Simulation summary

Q: What does r2SCAN give for Fe5Pt2Ni3 in #10 (external pressure of 12 GPa)?
A: The calculated band gap is 0.00 eV.

Experimentally, unstrained CuGaTe2 (chalcopyrite, I-42d) has a band gap of 1.18 eV.
Q: What does r2SCAN+D3(BJ)-ATM give for chalcopyrite CuGaTe2 in I-42d (-0.8% biaxial strain in the (001) plane)?
A: The calculated band gap is 0.83 eV.

Task: estimate the HSE06 result for NaCrSe2 in #166.
Answer: calculated band gap 1.50 eV

Measurements on unstrained TaTe2 (C2/m) find a band gap of 0 eV (metallic, no gap).
Q: What does PBE+D3(BJ) give for 1T'-TaTe2 in #12 (+2.4% (001) biaxial strain, out-of-plane dimension fixed)?
A: The calculated band gap is 0.00 eV.

As measured, Ga0.5In0.5Sb (alloy, F-43m) has a band gap of 0.43 eV.
Q: What does r2SCAN+SOC give for InGaSb2 in #166?
A: The calculated band gap is 0.00 eV.

Q: What does PBEsol give for W3Mo in #65?
A: The calculated band gap is 0.00 eV.

Task: estimate the LDA result for B1 LiH (uniaxially strained by -3% along [110]).
Answer: calculated band gap 2.39 eV

Task: estimate the HSE06 result for KScZr2O6 in #123.
Answer: calculated band gap 3.07 eV

Task: estimate the HSE06@PBE result for K3Sb2Cl9 in #150 (biaxial ε∥ = -3%, (0001) plane).
Answer: calculated band gap 3.03 eV

In experiments on unstrained Ti3Ir (A15, Pm-3n), the band gap is 0 eV (a metal, no gap).
Q: What does r2SCAN give for A15 Ti3Ir (uniaxially strained by -2.4% along [111])?
A: The calculated band gap is 0.00 eV.

Q: What does PBEsol give for Zr3Ge3N8 in #146 (+2% (0001) biaxial strain, out-of-plane dimension fixed)?
A: The calculated band gap is 2.06 eV.

Q: What does rev-vdW-DF2 give for Ni2OSBr2 in Pmm2 (at 1.5 GPa)?
A: The calculated band gap is 0.00 eV.

Q: What does r2SCAN+rVV10 give for TaVN2 in P4/mmm (at 10 GPa)?
A: The calculated band gap is 0.00 eV.

Q: What does HSE06 give for InGa2Al3As2P4 in #1?
A: The calculated band gap is 2.06 eV.

Task: estimate the PBE result for Sc4InB2N7 in #8 (biaxial ε∥ = +0.5%, (001) plane).
Answer: calculated band gap 0.95 eV

Q: What does LDA give for LaFe2 in #227 (FM)?
A: The calculated band gap is 0.00 eV.